Calculated properties

rhombohedral GaSc$_2$Y$_2$N$_5$ (space group #160) / SevenNet-l3i5 (machine-learned potential) / V/N: 12.5 Å³ per atom
trigonal Ge$_3$Si (space group #156) / LAK / V/N: 23.2 Å³ per atom
rhombohedral BiTlS$_2$ (space group #166) / WC / V/N: 26.1 Å³ per atom [experiment: volume = 26.59 Å³/atom (295 K, diffraction)]
tetragonal Rh$_2$LaAs$_2$ (space group #129) / DFT-PBE / calculated density: 8.703 g/cc / mean NN distance: 2.649 Å / cell length a: 4.337 Å / length of lattice vector c: 10.03 Å / mean distance d$_{avg}$ of the 16 nearest atoms from the La site: 3.310 Å [experiment: a = 4.313, c = 9.879 Å (tetragonal CaBe2Ge2-type, powder XRD)]
trigonal MnCoLiF$_6$ (space group #150) / PBE+U / calculated k-mesh bandgap (can be wider than the actual bandgap, values under 0.1 eV given as 0): 1.11 eV
orthorhombic Cu$_3$Rh (space group #65) / DFT-PBE (remark: doubtful: it includes the strain energy of another functional's geometry) / formation energy from the elements: 0.05 eV atom⁻¹
orthorhombic Mo$_3$W$_3$B$_2$P$_2$ (space group #38), -1% isotropic strain within the (001) plane / DFT-PBE / V/N: 12.9 Å³ per atom
Sc2In2AlN5 (space group R3m), -0.8% biaxial strain in the (0001) plane / DFT-PBEsol / V/N: 11.0 Å³ per atom